Formula; Space group; System; Method; Formation enthalpy [eV atom⁻¹]; expt.
BaGaSnBi; I4/mmm; -; r2SCAN; -0.53; -
TlAgO2; P63/mmc; -; r2SCAN; -0.54; -
LiScCrF6; P2/c; -; r2SCAN+rVV10; -3.50; -
Rb2K2AuSb; P-6m2; -; r2SCAN+rVV10; -0.41; -
FeCrO3; R3c; -; r2SCAN+U; -2.03; -
NiFeS4; P21/c; -; PBE; -0.37; -
LaFe3(BO3)4; R32; -; r2SCAN+U; -2.50; -
YS2; P21/c; -; r2SCAN; -1.99; -
pyrite-type SiAs2; Pa-3; -; r2SCAN+rVV10; 0.00; SiAs2 (Pbam): formation enthalpy = -11.1 kJ/mol, or -0.03835 eV/atom (298 K, direct synthesis drop calorimetry)
NaCu2TaSe4; Ama2; no spin; PBE; -0.65; -
RbRuO2; I-42d; -; r2SCAN; -1.01; -
CsReCl5; P4/mmm; -; r2SCAN+rVV10; -1.25; -
BaLa2FeO5; I4/mcm; -; PBE; -2.67; -
NaMnB2O5; C2/c; -; r2SCAN+U; -2.43; -
TiTaC2; P4/mmm; -; r2SCAN; -0.90; -
Cs2NaCrF6; Fm-3m; -; r2SCAN+U; -3.13; -